formula & symmetry & functional & result & measured \\
\hline
Y7Sc3Ge6 & P-62m & PBE & volume 24.0 Å³ per atom & - \\
LiMnCrO4 & Imma & r2SCAN+U & density 4.30 g/cm³; energy above competing phases -32 meV/atom & - \\
phosgenite-type Pb2(CO3)Br2 & - & HSE06 & calculated least direct gap 3.72 eV & - \\
sulvanite Cu3VS4 & P-43m & r2SCAN, of the electrons alone, at long wavelengths & birefringence 0.000; refractive index 2.645 & - \\
PdSb2 & Pnnm & r2SCAN & volume 23.9 Å³ per atom & PdSb2 (Pa-3): volume = 22.45 Å³/atom (diffraction) \\
NaO2H & Cm & HSE06 & magnetic moment 0.00 μB per atom & - \\
Ti2SiC & P63/mmc & r2SCAN & resistivity at 300 K of a square wire 8 nm wide in r2SCAN 26.8 μΩ cm & - \\
BaIn2Te4 & I-4 & r2SCAN+rVV10, averaged at 300 K & mean hole mass 0.97 mₑ & - \\
LiGaF4 & P2_1/c & r2SCAN & formation energy -3.01 eV per atom & - \\
LaMgSiB3 & P4/mmm & r2SCAN & volume 14.8 Å³ per atom & - \\
RbAuH2 & I4/mcm & r2SCAN & density 6.06 g/cm³; energy above competing phases -50 meV/atom; cohesive energy 2.52 eV/atom & - \\
Hf3Rh5 & Pbam & r2SCAN & width of the hyperbolic range of photon energy 0.00 eV; chroma C* 5; lightness L* 77; redness a* 2; yellowness b* 4; least plasma energy over polarisations 2.81 eV & - \\